{"compound": "SrO2", "space_group": "C2/c", "method": "BEEF-vdW", "computed band gap [eV]": 2.90}
{"compound": "Cr2C", "space_group": "I4/mcm", "method": "DFT (PBEsol)", "density of states within about 0.4 eV of the Fermi level [states/eV per atom]": 0.862}
{"compound": "Cs2BiSbTe4", "space_group": "Pm", "system": "1 + 1 superlattice", "method": "HSE06 hybrid DFT", "density [g/cm³]": 5.713, "mean distance to the nearest neighbour [Å]": 3.279, "lattice constant a [Å]": 7.889, "lattice constant b [Å]": 4.555, "lattice constant c [Å]": 9.330, "β of the conventional cell [°]": 106.4}
{"compound": "TiCoNiAl2", "space_group": "Pm", "system": "1 + 1 superlattice", "method": "optPBE-vdW", "net moment [μB per atom]": 0.08}
{"compound": "Sr2FeCuO4", "space_group": "C2/m", "system": "2 + 2 superlattice", "method": "r²SCAN+rVV10", "remark": "not the ground state", "computed band gap [eV]": 0.97}
{"compound": "AlSe", "space_group": "Fm-3m", "method": "HSE06 hybrid DFT", "volume [Å³ per atom]": 19.9}
{"compound": "W2IrRh", "space_group": "Pmma", "system": "2 + 2 superlattice", "method": "PET-OMat-S (machine-learned potential)", "volume [Å³ per atom]": 15.1}
{"compound": "InAl2NAsP", "space_group": "Pm", "system": "1 + 1 superlattice", "method": "DFT (PBEsol)", "volume [Å³ per atom]": 19.3}
{"compound": "Ni2C", "space_group": "P63/mmc", "method": "HSEsol", "computed band gap [eV]": 0.00}
{"compound": "RbHTe", "space_group": "P2_1/m", "method": "DFT (PBEsol)", "volume [Å³ per atom]": 32.9}
{"compound": "SrAuZn", "space_group": "Pnma", "method": "r²SCAN+SOC", "remark": "doubtful: it includes the strain energy of another functional's geometry", "energy of formation [eV per atom]": -0.62}
{"compound": "YSiGe", "space_group": "P6/mmm", "system": "1 + 1 superlattice", "method": "HSE12s", "computed band gap [eV]": 0.00}
{"compound": "Ta4W2TiAl", "space_group": "P4/mmm", "system": "1 + 1 superlattice", "method": "DFT-LDA", "density of states within about 0.4 eV of the Fermi level [states/eV per atom]": 0.909}
{"compound": "ordered Mo0.5W0.5N2", "space_group": "P-6m2", "system": "1 + 1 superlattice", "method": "optB86b-vdW", "volume [Å³ per atom]": 9.5}
{"compound": "Ca4AgAuN2", "space_group": "Amm2", "system": "1 + 1 superlattice", "method": "r2SCAN meta-GGA", "mean distance from Au to its 2 nearest neighbours [Å]": 2.829}
{"compound": "TaNi2", "space_group": "I4/mmm", "method": "r2SCAN meta-GGA", "density [g/cm³]": 12.77, "mean distance to the nearest neighbour [Å]": 2.580, "lattice constant a [Å]": 3.149, "lattice constant c [Å]": 7.822, "experiment": "a = 3.154, c = 7.905 Å (diffraction)"}